Calculated properties

Calculations on V5As3 (Pnma) with r²SCAN yield a cell volume per atom of 15.0 Å^3/atom. With r²SCAN, we obtain for CsSb2F7 (C2/c) a cell volume per atom of 18.3 Å^3/atom. Experiment gives CsSb2F7 (C2/c) a volume of 18.57 Å³/atom (diffraction). With r²SCAN, we obtain for Ca3RhGa2 (Pnma) a cell volume per atom of 25.8 Å^3/atom. Calculations on Fe9Ti7O24 (P1) with r²SCAN+U yield a cell volume per atom of 10.6 Å^3/atom. Calculations on C8H8Cl2CoN2S2 (C2/c) with r²SCAN+rVV10 yield a cell volume per atom of 12.3 Å^3/atom. Measurements on it find a volume of 12.97 Å³/atom (293 K, diffraction). Calculations on BaFeAl4 (Pmma) with r²SCAN yield a cell volume per atom of 21.1 Å^3/atom. Calculations on Pm3MgAlS7 (P6_3) with r²SCAN yield a cell volume per atom of 22.0 Å^3/atom. With r²SCAN+rVV10, we obtain for C10H10N2S6 (P-1) a cell volume per atom of 12.1 Å^3/atom. Calculations on Na2OsCdH6 (P-3m1) with r²SCAN yield a cell volume per atom of 13.1 Å^3/atom. With r²SCAN, we obtain for Y2GaSi2 (Immm) a cell volume per atom of 20.5 Å^3/atom. Calculations on LaNiPH2 (P63/mmc) with r²SCAN yield a cell volume per atom of 12.4 Å^3/atom. With r²SCAN, we obtain for La4Ni3Sn (Pmm2) a cell volume per atom of 25.1 Å^3/atom. Calculations on Fe14AlSi (P4/mmm) with r²SCAN yield a cell volume per atom of 11.7 Å^3/atom. With r²SCAN, we obtain for Sc4Rh7Sb6 (Im-3m) a cell volume per atom of 18.4 Å^3/atom. With r²SCAN+rVV10, we obtain for DyI2Cl (C2/m) a cell volume per atom of 39.7 Å^3/atom. With r²SCAN, we obtain for Ta2Nb2C3 (C2/m) a cell volume per atom of 12.5 Å^3/atom. Calculations on ZrAu2 (I4/mmm) with r²SCAN yield a cell volume per atom of 18.8 Å^3/atom. Calculations on Ca3Au (P2_1/m) with r²SCAN yield a cell volume per atom of 33.8 Å^3/atom. Experiment gives Ca3Au (Pnma) a volume of 33.03 Å³/atom (diffraction). With r²SCAN+U, we obtain for Bi2MgCrO6 (P-1) a cell volume per atom of 11.7 Å^3/atom. With r²SCAN+U, we obtain for Na2TlMoF6 (P21/c) a cell volume per atom of 15.6 Å^3/atom. Calculations on Sr2ZnNbO6 (C2/m) with r²SCAN yield a cell volume per atom of 12.6 Å^3/atom. With r²SCAN+U, we obtain for Mn2Nb3VO12 (Pc) a cell volume per atom of 11.4 Å^3/atom. With r²SCAN, we obtain for Zr3Ti2Al3 (P6_3/mcm) a cell volume per atom of 19.2 Å^3/atom. Calculations on CaScAu2Si2 (P-6m2) with r²SCAN yield a cell volume per atom of 19.2 Å^3/atom.